Calculated properties

Measurements on BaCeO3 (perovskite, Pnma) find a band gap of 3.2 eV. According to hybrid DFT (HSE06), rhombohedral barium cerate [R-3c] has a computed min. direct gap of 4.13 eV. At the DFT (r2SCAN) level, InAl3N4 [R3m] shows a computed min. direct gap of 1.74 eV. According to hybrid DFT (HSE06), Ta$_{2}$NbO$_{8}$ (tantalum niobium oxide) [C2] has a computed min. direct gap of 4.29 eV. At the r²SCAN+U level, Ni$_{2}$MoO$_{5}$ (nickel molybdenum oxide) [Ama2] shows a computed min. direct gap of 2.02 eV. According to r²SCAN+U, HgNi$_{3}$O$_{8}$Xe [R-3m] has a computed min. direct gap of 1.33 eV. In experiments on Fe2O3 (R-3c), the smallest direct gap is 2.58 eV (corundum, photoelectrochemical spectral response) and the density is 5.1 g/cm³ (hematite, natural mineral). At the hybrid DFT (HSE06) level, α-Fe2O3 [R-3c] shows a computed min. direct gap of 3.44 eV, a D$_{calc}$ of 5.28 g/cm³ and a signed distance to the hull of all other phases (positive above) of -114 meV atom⁻¹. At the DFT (r2SCAN) level, SrIn$_{2}$ZrN$_{4}$ (strontium indium zirconium nitride) [P-3m1] shows a computed min. direct gap of 0.75 eV. According to hybrid DFT (HSE06), aluminium oxyhydroxide (AlO(OH)) [Pmn2$_{1}$] has a computed min. direct gap of 7.95 eV. Experimentally, GaAl3O6 (alloy, R-3c) has a band gap of 7.88 eV (film, XPS energy-loss onset). At the DFT (r2SCAN) level, GaAl$_{3}$O$_{6}$ (gallium aluminum oxide) [Pc] shows a computed min. direct gap of 5.78 eV. At the r²SCAN+rVV10 level, phosphorus pentasulfide (P$_{4}$S$_{10}$) [P-1] shows a computed min. direct gap of 2.67 eV. According to rev-vdW-DF2, sulfur (S) [P2$_{1}$2$_{1}$2] has a computed min. direct gap of 2.14 eV. According to hybrid DFT (HSE06), magnesium metaborate (MgB$_{2}$O$_{4}$) [P2$_{1}$/c] has a computed min. direct gap of 8.15 eV. According to r²SCAN+U, Ni$_{2}$HfO$_{4}$ (nickel hafnium oxide) [P-4m2] has a computed min. direct gap of 2.65 eV. According to hybrid DFT (HSE06), BaSnRuO5 [Pbam] has a computed min. direct gap of 1.95 eV and a D$_{calc}$ of 6.39 g/cm³. At the hybrid DFT (HSE06) level, Br$_{6}$CaCl$_{6}$Cr$_{3}$CsRb$_{3}$ [R-3] shows a computed min. direct gap of 2.36 eV. At the HSE06+D3 level, As$_{2}$Bi$_{4}$S$_{3}$ [C2/m] shows a computed min. direct gap of 0.43 eV and a D$_{calc}$ of 7.88 g/cm³. As measured, BaZrN2 (P4/nmm) has a smallest direct gap of 1.99 eV (298 K, diffuse reflectance). According to hybrid DFT (HSE06), BaZrN2 [P4/nmm] has a computed min. direct gap of 2.07 eV. At the DFT (r2SCAN) level, Sr3MoTe5 [Pma2] shows a computed min. direct gap of 0.86 eV. According to hybrid DFT (HSE06), B$_{6}$Be$_{2}$O$_{11}$ [P-1] has a computed min. direct gap of 9.36 eV. According to hybrid DFT (HSE06), RbTlI2Br2 [C2/c] has a computed min. direct gap of 2.32 eV, a D$_{calc}$ of 4.16 g/cm³ and a signed distance to the hull of all other phases (positive above) of 14 meV atom⁻¹. According to hybrid DFT (HSE06), BaPbZr$_{2}$O$_{6}$ (barium lead zirconium oxide) [Imm2] has a computed min. direct gap of 5.06 eV. According to hybrid DFT (HSE06), BeAl2SiP4 [I-4] has a computed min. direct gap of 1.98 eV. At the HSEsol level, K2CuNbSe4 [Fddd] shows a computed min. direct gap of 2.70 eV, a computed band gap with SOC of 2.50 eV, a D$_{calc}$ of 4.00 g/cm³ and a signed distance to the hull of all other phases (positive above) of -6 meV atom⁻¹. At the r²SCAN+rVV10 level, Ag$_{2}$BiGeO$_{5}$ [P2$_{1}$/c] shows a computed min. direct gap of 0.57 eV.